{"compound": "ordered Ba0.25Sr0.75O2", "space_group": "Imm2, orthorhombic", "method": "DFT-PBEsol", "heat of formation [eV/atom]": -1.93}
{"compound": "L12 Pt3Sn", "space_group": "Pm-3m, cubic", "observed": "formation enthalpy = -200 kJ/mol (give or take 0.022, at 298 K, by direct calorimetry)", "method": "BEEF-vdW", "heat of formation [eV/atom]": -0.38}
{"compound": "Hf2SiO", "space_group": "P6_3/mmc, hexagonal", "method": "HSE12s+SOC", "density of states N(E) averaged over approximately EF ± 0.2 eV [states/eV per atom]": 0.255}
{"compound": "ordered Mg0.5Zn0.5O", "space_group": "P3m1, trigonal", "system": "+2% biaxial strain parallel to (0001)", "observed": "Mg0.5Zn0.5O (alloy, P63mc): band gap = 4.5 eV (film)", "method": "DFT-r2SCAN", "computed minimum direct energy gap [eV]": 2.134}
{"compound": "NiAu3", "space_group": "P4/mmm, tetragonal", "system": "-4.5% (001) biaxial strain, out-of-plane dimension fixed", "method": "EAM (force field)", "remark": "without LO-TO splitting", "highest Γ-point phonon frequency [cm-1]": 235}
{"compound": "BaZnNiGa", "space_group": "R3m, rhombohedral", "method": "DFT (LDA)", "cell volume per atom [Å³ per atom]": 21.5}
{"compound": "NiSnSeS2", "space_group": "C2/m, monoclinic", "method": "rVV10", "heat of formation [eV/atom]": -0.33}
{"compound": "BAl3P2As2", "space_group": "Pmm2, orthorhombic", "method": "evGW@r2SCAN", "computed minimum direct energy gap [eV]": 1.683}
{"compound": "CdScS2", "space_group": "R-3m, rhombohedral", "method": "PET-OMAD-S (machine-learned potential)", "G_Hill [GPa]": 30.15, "polycrystalline Young's modulus (Hill) [GPa]": 77.72, "stiffness matrix element C11 [GPa]": 110.0, "stiffness matrix element C12 [GPa]": 33.69, "stiffness matrix element C13 [GPa]": 39.57, "stiffness matrix element C33 [GPa]": 107.1}
{"compound": "MgZnS2", "space_group": "R3m", "system": "-3% biaxial strain in the (0001) plane", "method": "PBEsol+D3(BJ)", "strain energy per atom [meV atom⁻¹]": 14.57, "mean in-plane stress σ∥ (positive = tensile) [GPa]": -3.986}
{"compound": "BaAsH", "space_group": "P2_1/m, monoclinic", "method": "PBEsol+SOC", "remark": "doubtful: the gap is so narrow that the bands may be inverted", "harmonic average of the effective mass of holes over crystal directions [m₀]": 0.243}
{"compound": "GaAsO3", "space_group": "R3m, rhombohedral", "method": "TM", "remark": "doubtful: the cell isn't fully relaxed", "computed energy band gap [eV]": 2.91}
{"compound": "YZr3N4", "space_group": "Cmmm, orthorhombic", "method": "DFT-HSE06", "remark": "doubtful: it includes the strain energy of another functional's geometry", "heat of formation [eV/atom]": -1.84}
{"compound": "InCu", "space_group": "P6_3/mmc, hexagonal", "method": "BEEF-vdW", "remark": "without LO-TO splitting", "highest Γ-point phonon frequency [cm-1]": 210}
{"compound": "SnZnSe2", "space_group": "R3m, rhombohedral", "system": "pressure: 1 GPa", "method": "r2SCAN+D3(BJ)", "dilatation ΔV/V [%]": -3.414}
{"compound": "GeBi2S4", "space_group": "R-3m, rhombohedral", "method": "r2SCAN+rVV10", "lowest optical phonon frequency at Γ (imaginary shown as negative) [cm-1]": -52.01}